DFT results

[PET-OMat-S (machine-learned potential)] CrCu5 (#65): volume = 12.3 Å³/atom
[PET-MAD-S 1.6 (machine-learned potential)] As3In5S3 (#25), (010) in-plane biaxial strain of +3.6%: volume = 30.1 Å³/atom
[DFT-PBEsol] FeO6Sr2Ta (#123): volume = 12.3 Å³/atom [observed: FeO6Sr2Ta (P21/c): volume = 12.57 Å³/atom (diffraction)]
[rVV10] C18H14O2Se2 (#2), pressure: 1 GPa: volume = 10.0 Å³/atom
[r2SCAN+D3(BJ)] Mo3S7SeV (#156): volume = 18.1 Å³/atom
[SevenNet-l3i5 (machine-learned potential)] V4Te3Se5 (Pm): volume = 22.7 Å³/atom
[DFT-PBEsol] Al3IrTa2 (#194): volume = 15.2 Å³/atom
[DFT-PBEsol] Al4GaN5 (#87): volume = 8.5 Å³/atom
[r2SCAN+D3(BJ)] SOI2 (P21/c), at 1 GPa: volume = 28.3 Å³/atom
[DFT-PBEsol] B2Co2LaO3Y2 (#139), (001) in-plane biaxial strain of +0.5%: volume = 12.3 Å³/atom
[SevenNet-l3i5 (machine-learned potential)] F5Rb2Ti (#123): volume = 20.7 Å³/atom
[MACE-MPA-0 (machine-learned potential)] Al3B5PSb7 (#25), uniaxially strained by -1.6% along [100]: volume = 21.0 Å³/atom
[PET-OMat-S+D3(BJ) (machine-learned potential)] MoReSe5TeV (#8): volume = 20.3 Å³/atom
[PET-OMat-S (machine-learned potential)] stannite copper zinc germanium sulfide, uniaxially strained by +2% along [001]: volume = 19.1 Å³/atom
[rMS-RPBEl] B6NbW2 (#166): volume = 9.0 Å³/atom
[DFT-r2SCAN] Fe8Si (#139), FM (remark: doubtful: it relaxed to a cell whose proportions differ from the given one's by over 8%): volume = 11.7 Å³/atom
[DFT-r2SCAN] indium disilicate (#227), pressure: 10 GPa: volume = 9.2 Å³/atom [observed: In2Si2O7 (C2/m) at ambient pressure: volume = 11.89 Å³/atom (300 K, diffraction)]
[BEEF-vdW] MoNb3Ru2 (#123), (001) in-plane biaxial strain of -2%: volume = 16.0 Å³/atom
[DFT-r2SCAN] BaGe4Ni2SrZn2 (#21), pressure: 4 GPa: volume = 18.5 Å³/atom
[DFT-PBEsol] RbKAg2Cl6 (P-1), at 8 GPa: volume = 21.1 Å³/atom
[DFT-r2SCAN] LiS8 (#8), pressure: 1.5 GPa: volume = 20.7 Å³/atom
[DFT-r2SCAN] iron(II) selenate (#63) (remark: not the ground state): volume = 11.6 Å³/atom
[DFT-HSE06] BaBrTe (#71): volume = 40.0 Å³/atom
[DFT-r2SCAN] CoHf2Si2 (#12): volume = 15.3 Å³/atom
[DFT-PBEsol] B2CaO6Y (#148): volume = 12.2 Å³/atom
[r2SCAN+rVV10] Au2Se (P-3m1): volume = 19.9 Å³/atom
[optPBE-vdW] Mo3S2Te4 (P3m1), at 3 GPa: volume = 22.8 Å³/atom
[BEEF-vdW] Hg7Se6Te (#160), pressure: 1 GPa: volume = 32.0 Å³/atom
[HISS] φ-AgIn2, uniaxially strained by -0.75% along [001]: volume = 22.4 Å³/atom [observed: unstrained AgIn2 (I4/mcm): volume = 22.17 Å³/atom (diffraction)]
[DFT-r2SCAN] AlGa2InMn2 (#8) (remark: doubtful): volume = 17.7 Å³/atom
[DFT-r2SCAN] AuBaP (#187), uniaxially strained by +1.5% along [0001]: volume = 26.0 Å³/atom
[PET-OMAD-S (machine-learned potential)] Pb4SSnTe4 (#139): volume = 31.7 Å³/atom